Computed values

formula; space group; case; method; remark; result; lab value
Rb3AcNp2Te6; C2/m; 237Np Mössbauer spectrum; r2SCAN+rVV10; -; isomer shift at Np nuclei (NpAl2 standard) 25 mm/s; -
C24H12B2N4O4; P-1; -; HSE06; -; calculated band-gap energy 1.44 eV; -
LaZn9Al2; No. 141; -; r²SCAN; -; "perceptual lightness L* 87; a* 0.00; CIELAB yellow-blue coordinate b* 0.00; colour coordinate C* (CIELAB) 0.00"; -
TiNb2Sn; No. 131; -; r²SCAN; -; D_calc 7.92 g/cc; -
LaYMgZn; No. 216; -; r²SCAN; -; "R(450 nm) 57 %; R(550 nm) 52 %; R(633 nm) 56 %; R(650 nm) 56 %"; -
SnSeS; P63mc; -; r2SCAN+rVV10; -; "shear modulus G 22.0 GPa; modulus of elasticity in tension 54.3 GPa; Poisson ratio 0.23; D_calc 5.17 g/cc; bulk modulus 25.1 GPa; A^U 4.0"; -
Rb5ErHfMo6O24; R-3c; -; HSE06; 4f levels left out; calculated band-gap energy 5.35 eV; -
Mg2Au; Pnma; -; r²SCAN; -; V/N 19.0 A^3/atom; volume 19.01 Å³/atom (diffraction)
K2B12F12; No. 15; -; r²SCAN; -; "C11 25.4 GPa; C12 11.5 GPa; C13 9.5 GPa; C22 30.1 GPa; C23 6.6 GPa; C33 42.0 GPa"; -
Y2Pt3CuSn4; P-4m2; -; r²SCAN; -; "real part of the dielectric constant at a wavelength of 633 nm 1.6; imaginary dielectric function ε_2(633 nm) 14"; -
SrPdNpO6; P-31c; -; r²SCAN; -; net spin moment 0.11 Bohr magnetons per atom; -
SrPd2Zn5; No. 71; -; r²SCAN; -; "minimum palladium–zinc bond distance d_min 2.45 Å; minimum strontium–palladium bond distance d_min 3.22 Å"; -